We ran PBEsol on Zr3HfO8 in Pmm2 (+4.5% shear strain between [100] and [010]) (remark: doubtful) and found that its hole eff. mass (directional harmonic avg.) is 1.104 mₑ.
When FeCo₂Ge in P4/mmm ((001) in-plane biaxial strain of +1.6%) is calculated with WC, the DOS near E_F (about ±0.2 eV) is 0.661 states/eV per atom, the average v_F is 2.850 10⁵ m/s, the electron spin polarization in an energy window around E_F is -45.28 % and the maximum atom-resolved spin moment is 2.744 Bohr magnetons.
We ran r²SCAN on Ag₂CdCl₄ in C2/m and found that its volume is 24.3 Å³ per atom.
When Cu7Fe in Fm-3m is calculated with LDA (VWN) (remark: not the ground state), the DOS near E_F (about ±0.2 eV) is 0.927 states/eV per atom, the electron spin polarization in an energy window around E_F is -72.12 % and the maximum atom-resolved spin moment is 2.331 Bohr magnetons.
When Sr₂PtAg in R3m is calculated with r2SCAN+SOC (remark: doubtful), the average v_F is 4.626 10⁵ m/s.
When Ag2CuSbTe4 in I-42m is calculated with PBEsol, the calculated band-gap energy is 0.00 eV.
We ran rev-vdW-DF2 on PtNb₂Se₆ in C2/m (at 2 GPa) and found that its volume is 21.0 Å³ per atom.
When BeCuGaSe3 in Cc (+0.5% biaxial strain in the (001) plane) is calculated with PBE0, the calculated band-gap energy is 2.74 eV.
When IrCu₂Ni in I4/mmm is calculated with r²SCAN, the volume is 12.1 Å³ per atom.
When Ag₅Al₄ in Immm (biaxially strained by +2.4% in the (010) plane, cell otherwise fixed) is calculated with r²SCAN, the nearest-neighbor distance averaged over all atoms is 2.840 Å, the minimum first-shell coordination distance d_min of Al is 2.838 Å and the maximum first-shell Al–neighbour separation r_max is 3.002 Å.
We ran PBEsol+SOC on MnCoAl₂ in P4/mmm (same cell size and shape as MnCoZn₂) and found that its magnetic moment per atom is 0.77 μ_B/atom.
When Ag₇Cd in Fmmm (same cell size and shape as Ag₇In) is calculated with PET-OMAD-S (machine-learned potential), the G_VRH is 35.16 GPa, the VRH Young's modulus is 94.67 GPa, the ν (Hill average) is 0.346, the v_L (polycrystal) is 3.773 km/s, the polycrystalline transverse sound velocity is 1.830 km/s and the Debye temperature from elastic wave velocities is 237.4 K.
When Cd₂Mg₅S₄Se₃ in R3m is calculated with r²SCAN, the hole eff. mass (directional harmonic avg.) is 0.522 mₑ.
We ran SevenNet-0 (machine-learned potential) on Cu₂AlBS₄ in P1 and found that its G_VRH is 32.28 GPa, its VRH Young's modulus is 86.66 GPa, its frequency of the highest optical mode at Γ in the computed cell is 677.7 cm⁻¹, its energy relative to the ordered I4̄ structure is 41.56 meV per atom, its ν (Hill average) is 0.342 and its v_L (polycrystal) is 6.027 km/s.
When Cd₃MgS₂Se₂ in Cmmm (uniaxial strain ε = -0.5% along [010]) is calculated with r²SCAN, the a-axis length is 7.861 Å, the lattice parameter b is 10.97 Å, the unit-cell parameter c is 3.916 Å, the ρ is 5.739 g/cm^3, the nearest-neighbor distance averaged over all atoms is 2.725 Å and the minimum first-shell coordination distance d_min of Mg is 2.700 Å.
When B2 CoFe in Pm3̄m is calculated with MEAM (force field), the volume is 11.7 Å³ per atom. In the lab, it shows a volume of 11.66 Å³/atom (diffraction).
When HfZrS₂ in Pmma is calculated with r²SCAN, the volume is 17.3 Å³ per atom.
When ScRu₂As₂ in I4/mmm (same cell size and shape as ScRu₂P₂) is calculated with r²SCAN, the DOS near E_F (about ±0.2 eV) is 0.370 states/eV per atom.
We ran r2SCAN+SOC on TiPt₃Au₂ in Cmmm and found that its DOS near E_F (about ±0.2 eV) is 0.487 states/eV per atom.
We ran HSE06 on Cu2ZnSiS4 in Pmn21 (+0.75% uniaxial strain along [001]) and found that its calculated band-gap energy is 2.69 eV. Experimentally, unstrained Cu2ZnSiS4 (orthorhombic, wurtzite-derived, Pmn21) has a band gap of 3.04 eV.
When thallium lead triiodide (TlPbI₃) in Cmcm is calculated with r²SCAN, the volume is 42.3 Å³ per atom. As measured, TlPbI3 (Cmcm) has a volume of 40.81 Å³/atom (diffraction).
We ran GW (G0W0 from r2SCAN) on BaSrLaBiO₆ in Cm and found that its calculated band-gap energy is 3.88 eV.
When AgMnTiS₄ in Imma ((001) in-plane biaxial strain of +3%) is calculated with HSE06, the DOS near E_F (about ±0.4 eV) is 0.207 states/eV per atom and the maximum atom-resolved spin moment is 4.053 Bohr magnetons.
We ran rVV10 on AlGaS2 in Cm and found that its ΔE_f is -0.91 eV/atom.